Computed values

tetragonal Ge<sub>2</sub>Ir<sub>2</sub>Pr (space group #129), (100) face, 4.2 Å film by DFT (PBEsol) → E<sub>vac</sub> − E<sub>F</sub> 3.70 eV
tetragonal Br<sub>4</sub>InK<sub>3</sub> (space group #139), (100) face, 9.8 Å film by DFT (r2SCAN) → ionisation energy 4.75 eV
orthorhombic As<sub>3</sub>Rb<sub>2</sub> (space group #69), neutral vacant arsenic site (Va<sub>As</sub>) (site 2 of 2), 30-atom cell, As-rich by r2SCAN+rVV10 (remark: doubtful: it includes the strain energy of another functional's geometry) → ΔE<sub>f</sub> 1.32 eV
Sc5Ga2N7 (space group C2/m) by MACE-MPA-0 (machine-learned potential) → lowest ω<sub>opt</sub>(Γ) (< 0 if imaginary) -60.29 cm⁻¹
BaLaNO (space group R3m), (11-20) surface, 7.5 Å film by PBEsol+D3 (remark: doubtful: it includes the strain energy of another functional's geometry) → surface formation energy 0.97 J/m²
triclinic Sc<sub>8</sub>Se<sub>5</sub>Te<sub>7</sub> (space group #1) by DFT (PBEsol) → mean atomic volume 26.3 Å^3/atom
U2W (space group I4/mmm), (100) surface, 8.5 Å film by PBEsol+D3(BJ) → E<sub>vac</sub> − E<sub>F</sub> 3.33 eV
tetragonal Mg<sub>2</sub>Se<sub>5</sub>Zn<sub>3</sub> (space group #119), (100) face, 4.1 Å film by DFT (PBEsol) → surface formation energy 0.37 J/m²
cubic GaMgNiRu (space group #216) by BEEF-vdW → electronic density of states near the Fermi level (within about 0.2 eV) 0.411 states/eV per atom, avg. Fermi velocity v<sub>F</sub> 5.378 10⁵ m/s
Y5Bi4Se (space group I4/m), neutral Y vacancy (next to 4 Bi and 2 Se), 30-atom cell by hybrid DFT (HSE06) → electronic density of states near the Fermi level (within about 0.4 eV) 0.123 states/eV per atom
Hf3C2Sn (space group P63/mmc), neutral Sn vacancy, 36-atom cell, from the pure elements by r2SCAN+SOC (remark: doubtful: it includes the strain energy of another functional's geometry) → ΔE<sub>f</sub> 2.54 eV
tetragonal lanthanum vanadate (space group #141), substitutional scandium impurity at the vanadium site (Sc<sub>V</sub>), 1 in 6 by hybrid DFT (HSE06) → calculated widest band gap in the vicinity of the Fermi level 3.304 eV, calculated energy of the lowest unoccupied state relative to the highest occupied state 0.000 eV, largest atomic spin magnetic moment 0.393 μB [expt.: undoped LaVO4 (monoclinic monazite, P21/c): band gap 3.5 eV (powder)]
FeBi2F8 (space group C2/m), (100) surface, 9.3 Å film by DFT (r2SCAN) → calculated E<sub>gap</sub> 0.24 eV
orthorhombic SnTaW<sub>2</sub> (space group #40) by DFT (PBEsol) → formation energy from the elements 0.11 eV/atom
TiTaMoRh (space group F-43m), (110) surface, 8.8 Å film by optB88-vdW → electronic density of states near the Fermi level (within about 0.2 eV) 0.705 states/eV per atom
TaAs (space group P63/mmc) by r2SCAN+SOC (remark: doubtful: it includes the strain energy of another functional's geometry) → formation energy from the elements -0.54 eV/atom
orthorhombic CdN<sub>2</sub>Si (space group #33), (010) face, 10.0 Å film by DFT (PBEsol) → surface formation energy 1.88 J/m²
rhombohedral CuNiSiSr (space group #160) by DFT (r2SCAN) → formation energy from the elements -0.41 eV/atom
orthorhombic B<sub>4</sub>Mn<sub>2</sub>Ta (space group #71), (010) face, 4.7 Å film by vdW-DF2 → E<sub>vac</sub> − E<sub>F</sub> 5.23 eV
K2NiF4-type dicalcium silicate (space group #139) by r2SCAN+D3(BJ) → calculated smallest valence-to-conduction band gap at the same k-point 5.719 eV
Ga6AlN7 (space group I-4m2), C substituting for N (site 2 of 4), 7.14% C by r2SCAN+rVV10 (remark: doubtful: the moment doesn't fit the electron count, so bands are partly filled on this k-mesh) → total spin moment per cell 0.801 μB, largest atomic spin magnetic moment 0.307 μB
HfZr2C3 (space group I4/mmm), (110) surface, 9.3 Å film by hybrid DFT (HSE06) (remark: doubtful: it includes the strain energy of another functional's geometry) → surface formation energy 1.79 J/m²
Hf3Rh2NiGa3 (space group P-62m), (10-10) surface, 18.4 Å film by SOGGA (remark: doubtful: it includes the strain energy of another functional's geometry) → surface formation energy 2.42 J/m²
CaGe2O5 (space group P-1), Cu substituting for Ge (site 3 of 3), 1 in 8 by DFT (r2SCAN) → calculated widest band gap in the vicinity of the Fermi level 2.390 eV, calculated energy of the lowest unoccupied state relative to the highest occupied state 0.531 eV
monoclinic AsGa<sub>2</sub>In<sub>2</sub>P<sub>3</sub> (space group #8), (010) face, 6.0 Å film by hybrid DFT (HSE06) → ionisation energy 5.90 eV
orthorhombic CsNO<sub>3</sub>Os (space group #62) by DFT (r2SCAN) → a-axis length 8.431 angstrom, lattice parameter b 7.275 angstrom, c-axis length 8.077 angstrom [expt.: a = 8.409, b = 7.242, c = 8.089 Å (diffraction, on the paper's own axes)]
rhombohedral As<sub>3</sub>B<sub>5</sub>PSb (space group #160) by DFT-LDA → harmonic average of the effective mass of holes over crystal directions 0.300 mₑ
tetragonal Bi<sub>3</sub>InTe<sub>4</sub> (space group #139), (100) face, 16.0 Å film by DFT (r2SCAN) → mean nearest-neighbour distance 3.085 angstrom, slab thickness between the outermost nuclei 12.90 angstrom, smallest interatomic separation 3.020 angstrom
MoNi<sub>5</sub>Pt<sub>6</sub>, (001) surface slab, about 11 Å thick ({110} on the underlying tetragonal axes), with Pd for the outermost Ni by DFT (r2SCAN) (remark: doubtful) → E<sub>vac</sub> − E<sub>F</sub> 5.07 eV
MgLa9Sn2 (space group P4/mmm), neutral Sn vacancy, 24-atom cell by DFT (r2SCAN) (remark: doubtful: the average over energy may be far from the value at the Fermi level itself, and can even change the other way) → electronic density of states near the Fermi level (within about 0.4 eV) 1.351 states/eV per atom
tetragonal La<sub>2</sub>MgOY (space group #123), neutral vacant magnesium site (Va<sub>Mg</sub>), 40-atom cell, from the pure elements by DFT-LDA (remark: doubtful: it includes the strain energy of another functional's geometry) → ΔE<sub>f</sub> 2.12 eV
trigonal Se<sub>4</sub>Ta<sub>2</sub>Te<sub>2</sub>W (space group #156), neutral boron at an interstitial site (B<sub>i</sub>), 36-atom cell by r2SCAN+rVV10 (remark: doubtful: the cells may differ in a second way, such as a distortion that only some of them made, so their differences needn't come from the stated change) → electronic density of states near the Fermi level (within about 0.4 eV) 0.437 states/eV per atom